- α-BiB3O6 (space group C2, #5): optB88-vdW a 7.228 Å, b-axis length 4.922 Å, lattice constant c 6.553 Å, unit-cell angle β 104.88 degrees [experiment: a = 7.12, b = 4.995, c = 6.508 Å (four-circle X-ray diffraction, on the paper's own axes)]
- Heusler Ru2MnGa (space group Fm-3m, #225): DFT-r2SCAN a 5.960 Å [experiment: a = 5.992 Å (L21, 298 K)]
- TlAgTe2 (space group I-4m2, #119): DFT-HSE06 E_form -0.04 eV/atom [experiment: formation enthalpy -62.1 kJ/mol (298 K, EMF)]
- Th3P4-type La3S4: r2SCAN+rVV10 K0 84 GPa [experiment: bulk modulus 74 GPa]
- In2BP3O12 (space group P63/m): HSE06+D3 E_form -2.24 eV/atom
- AgInTe2 (space group I-42d): DFT-r2SCAN volume per atom 34.1 Å3/atom [experiment: volume 33.02 Å³/atom (diffraction)]
- CeNiC2 (space group Amm2, #38): vdW-DF-cx m_spin(Ce) 0.00 μB [experiment: ordered moment 0.25 μB (orthorhombic CeNiC2 type, for Ce, neutron diffraction)]
- tetragonal Mo5Si3 (space group I4/mcm, #140): r2SCANh E_form -0.41 eV/atom [experiment: formation enthalpy -67.8 kcal/mol (298 K)]